First-principles data

Compound  Space group  System  measured  Method  Result
GePbCSn  R3m  -  -  rev-vdW-DF2  volume 24.2 Å3/atom
ScBN2  Cm  pressure: 12 GPa  -  rev-vdW-DF2  volume 9.1 Å3/atom
Pb2ZrHfO6  Pm  -  -  HSE06@PBE  calculated minimum direct energy gap 3.936 eV
HfTi3Si4  Pm  (001) biaxial strain, ε = +3%  -  PBEsol  density of states within about 0.2 eV of the Fermi energy 0.314 states/eV per atom; energy difference ΔE with respect to the unstrained lattice 22.95 meV/atom; mean in-plane stress (negative in compression) 7.972 GPa
CdB2TiO6  R-3  -  -  SCAN  calculated Eg 3.23 eV
Al3InN2As2  P3m1  22% unlike-species pairs, P3m1 ordering  -  r2SCAN  density of states within about 0.4 eV of the Fermi energy 0.072 states/eV per atom
strontium magnesium molybdate (Sr2MgMoO6)  Fm-3m  -  -  MACE-MPA-0 (machine-learned potential)  polycrystalline shear modulus in the Voigt-Reuss-Hill approximation 77.25 GPa; polycrystalline Young's modulus (Hill) 193.8 GPa; elastic stiffness coefficient c11 223.2 GPa; elastic stiffness coefficient c12 85.51 GPa; elastic stiffness coefficient c44 83.44 GPa
Hf2Zr3TiN6  P3m1  -3.6% biaxial strain in the (0001) plane  -  PBEsol  volume 10.8 Å3/atom
Sn3SiGe4  P3m1  +1% uniaxial deformation along [0001]  -  r2SCAN+rVV10  density of states within about 0.2 eV of the Fermi energy 0.168 states/eV per atom
β-Sn3N4  P63/m  -  Sn3N4 (γ, spinel, Fd-3m): shear modulus 64 GPa (nanoindentation)  PBEsol  polycrystalline shear modulus in the Voigt-Reuss-Hill approximation 31.36 GPa; polycrystalline Young's modulus (Hill) 86.23 GPa; elastic stiffness coefficient c11 142.8 GPa; elastic stiffness coefficient c12 108.8 GPa; elastic stiffness coefficient c13 71.45 GPa; elastic stiffness coefficient c33 257.6 GPa
W2MoSi6  C222  +1.5% uniaxial strain along [100]  -  PBEsol  longest Mo bond length in the first coordination shell 2.666 Å; average Poisson strain -0.279 %
trigonal platinum dibismuthide  P31m  -  PtBi2 (Pa-3): volume 25.09 Å³/atom (diffraction)  SevenNet-l3i5 (machine-learned potential)  volume 27.0 Å3/atom